DFT results

Within HSE06, ordered Ta1.5Nb0.5TiC3 [P3m1, no. 156] is found to have a calculated energy gap of 0.00 eV.
Experiment gives unstrained RuAl2 (Fddd) a band gap of 0.3 eV (polycrystal, 95% dense, Arrhenius fit of resistivity above 500 K). RuAl2 [Fddd, no. 70] (under uniaxial strain of +1.5% in the [010] direction, other dimensions fixed) was studied in HSE06, where its calculated energy gap equals 0.58 eV.